DFT results

Q: What does r2SCAN+D3(BJ) give for K₅CuO₄ in No. 12?
A: The calculated min. direct gap is 1.363 eV.

Q: What does hybrid DFT (HSE06) give for CsCu2BiCl6 in R-3 (-1% uniaxial strain along [0001])?
A: The calculated min. direct gap is 3.532 eV.

Q: What does WC give for C54 RuAl₂ (remark: doubtful: the gap is so narrow that the bands may be crossed or inverted)?
A: The calculated min. direct gap is 1.215 eV.

Task: estimate the HISS+SOC result for Ba3In2WO9 in P-3m1.
Answer: calculated min. direct gap 4.382 eV

Q: What does hybrid DFT (HSE06) give for Bi₂O₂S in No. 164 (under biaxial strain of +2% in the (0001) plane)?
A: The calculated min. direct gap is 2.735 eV, the ΔE vs. the undeformed cell is 6.591 meV/atom and the ⟨σ∥⟩ (tension positive) is 2.792 GPa.

Task: estimate the v2-sregTM result for Cs₃K₂AuSb₂ in No. 166.
Answer: calculated min. direct gap 1.552 eV

Q: What does DFT-LDA give for Sn₄HfS₄Se₆ in No. 156 (using the Sn₄GeS₄Se₆ cell parameters)?
A: The calculated min. direct gap is 0.896 eV.

Task: estimate the hybrid DFT (HSE06) result for AgAlSe₂O₈ in No. 12.
Answer: calculated min. direct gap 3.955 eV

Q: What does B3LYP give for Ga₂AlN₃ in No. 119 (external pressure of 7.5 GPa)?
A: The calculated min. direct gap is 4.486 eV.
Experiment gives Ga2AlN3 (alloy, P63mc) a band gap of 4.09 eV (film, photoluminescence peak).

Q: What does hybrid DFT (HSE06) give for CaSnO3 in R-3?
A: The calculated min. direct gap is 5.144 eV.

Q: What does DFT (r2SCAN) give for zinc-blende GaSb (under biaxial strain of -1.2% in the (111) plane)?
A: The calculated min. direct gap is 0.474 eV.
As measured, unstrained GaSb (ZnS type, F-43m) has a band gap of 0.7 eV (298 K).

Task: estimate the DFT (PBEsol) result for SrTiO₃ in No. 161.
Answer: calculated min. direct gap 2.133 eV
As measured, SrTiO3 (cubic perovskite, Pm-3m) has a smallest direct gap of 3.75 eV.